{"formula": "cadmium molybdenum fluoride CdMoF6", "sg": "R-3, rhombohedral", "xc": "DFT-PBEsol", "mean atomic volume [Å³ per atom]": 15.4}
{"formula": "perovskite MgGeO3", "sg": "Pnma", "xc": "DFT-r2SCAN", "theoretical bandgap [eV]": 3.88, "expt.": "MgGeO3 (Pbca): optical gap = 5.68 eV (polycrystal, 295 K, diffuse reflectance)"}
{"formula": "palladium nickel germanide Pd3NiGe4", "sg": "Pm, monoclinic", "xc": "DFT-PBEsol", "average DOS within approximately ±0.2 eV of the Fermi level [states/eV per atom]": 0.313}
{"formula": "Zn9Ni2Au intermetallic", "sg": "P4/mmm, tetragonal", "xc": "MACE-MPA-0 (machine-learned potential)", "elastic constant C44 [GPa]": 40.38, "Voigt-Reuss-Hill Poisson ratio ν_VRH": 0.355, "longitudinal wave speed c_L in a polycrystal [km/s]": 4.035, "isotropic aggregate V_S [km/s]": 1.912, "Debye temperature Θ_D from the average sound velocity [K]": 266.6}
{"formula": "Si5C3", "sg": "P-4m2, tetragonal", "xc": "TPSS", "remark": "doubtful: the k-mesh, or the interpolation on it, may be too coarse", "average DOS within approximately ±0.2 eV of the Fermi level [states/eV per atom]": 0.234}
{"formula": "UPt2Al3", "sg": "P6/mmm", "xc": "rMS-RPBEl", "remark": "not the ground state", "total magnetic moment per atom [μB per atom]": 0.34}
{"formula": "MgCN2", "sg": "R-3m, rhombohedral", "case": "-1% uniaxial strain parallel to [0001]", "xc": "vdW-DF-cx", "hole effective mass (harmonic mean over directions) [mₑ]": 1.221, "energy relative to the unstrained structure [meV per atom]": 1.181, "longitudinal stress in uniaxial tension (+) or compression (−) [GPa]": -3.381}
{"formula": "lanthanum lutetium oxide LaLuO3", "sg": "Pm-3m, cubic", "xc": "DFT-r2SCAN", "mean atomic volume [Å³ per atom]": 15.1}
{"formula": "hafnium niobium titanium oxide HfNb2TiO8", "sg": "P2/m, monoclinic", "xc": "DFT-PBEsol", "average DOS within approximately ±0.4 eV of the Fermi level [states/eV per atom]": 0.444, "electron spin polarization in an energy window around E_F [%]": 29.02, "maximum site-projected spin moment [μB]": 0.522}
{"formula": "barium titanium oxide Ba3Ti2O7", "sg": "Imm2, orthorhombic", "case": "ε_biax = -1% in the (010) plane", "xc": "LDA+U", "remark": "doubtful", "hole effective mass (harmonic mean over directions) [mₑ]": 1.314}
{"formula": "Mg2TaN3", "sg": "C2/c", "case": "+0.75% uniaxial strain along [010]", "xc": "DFT-HSE06", "theoretical minimum vertical band gap [eV]": 3.451, "hole effective mass (harmonic mean over directions) [mₑ]": 0.589, "energy relative to the unstrained structure [meV per atom]": 0.239, "longitudinal stress in uniaxial tension (+) or compression (−) [GPa]": 0.906}
{"formula": "SrScPt2Ga2 intermetallic", "sg": "P-3m1, trigonal", "xc": "SevenNet-l3i5 (machine-learned potential)", "incompressibility [GPa]": 83}